Calculated properties

When V substituting for W (site 2 of 4) in W4S5Se3 (P3m1) (1 in 12) is calculated with PBE+D3(BJ), the a is 3.201 angstrom, the lattice constant c is 24.59 angstrom, the ⟨d⟩ from the doped site to its 6 NNs is 2.413 angstrom and the lattice volume change on a per-atom basis is -0.422 %.
When Nb₄FeSe₈ (C2/m) is calculated with PET-OMat-S (machine-learned potential) (remark: doubtful: it includes the strain energy of another functional's geometry), the heat of formation is -0.75 eV atom⁻¹.
We ran PBE+D3(BJ) on a nanosheet of Sb₂SSeTe (R3m) (3L) and found that its computed lowest direct band-gap energy E_dir is 0.251 eV.
We ran PBE+D3(BJ) on a nanosheet of WMoS₂Se₂ (Pm) (1 monolayer) and found that its IP is 5.45 eV.
When the (010) surface of Ga2AlSb3 (Imm2) (13.0 Å film) is calculated with PBEsol, the IP is 4.63 eV.
We ran PBE on WP2 (C2/m) and found that its volume per atom is 14.8 Å³ per atom. Experiment gives it a volume of 14.60 Å³/atom (diffraction).
When cadmium on the indium site (site 1 of 2) in In₂GaSb₃ (P3m1) (1/8 substitution) is calculated with PBEsol, the a is 4.495 angstrom, the lattice constant c is 11.12 angstrom, the ⟨d⟩ from the doped site to its 4 NNs is 2.755 angstrom and the lattice volume change on a per-atom basis is -0.623 %.
We ran PBEsol on the In₂AlSb₂As(112̄0) surface (P3m1) (8.9 Å thick) and found that its average nearest-neighbor distance is 2.650 angstrom, its distance between the top and bottom atomic planes of the slab is 7.646 angstrom and its minimum interatomic distance is 2.620 angstrom.
We ran LDA on Nb substituting for Ti in HfZrTi2Si8 (Cm) (1 in 4) and found that its D(E) averaged from about 0.4 eV below to about 0.4 eV above E_F is 0.338 states/eV per atom.
We ran rev-vdW-DF2 on HfNbTiGeO₈ (P222) (remark: doubtful: it includes the strain energy of another functional's geometry) and found that its heat of formation is -2.82 eV atom⁻¹.
When TiAl₂ (Cmmm) is calculated with PBEsol, the a is 3.900 angstrom, the b lattice parameter is 12.05 angstrom, the lattice constant c is 3.972 angstrom, the theoretical density is 3.622 g/cm3, the average nearest-neighbor distance is 2.710 angstrom and the minimum interatomic distance is 2.695 angstrom. As measured, it has a = 3.959, b = 12.094 Å (diffraction, on the paper's own axes). As measured, TiAl2 (I41/amd) has a density of 3.512 g/cm³ (X-ray density).
We ran PBE+D3(BJ) on a sheet of CeTe3 (Cmcm) (1 layer) and found that its average nearest-neighbor distance is 3.147 angstrom, its vertical distance between the top and bottom atoms is 9.054 angstrom and its a is 4.359 angstrom.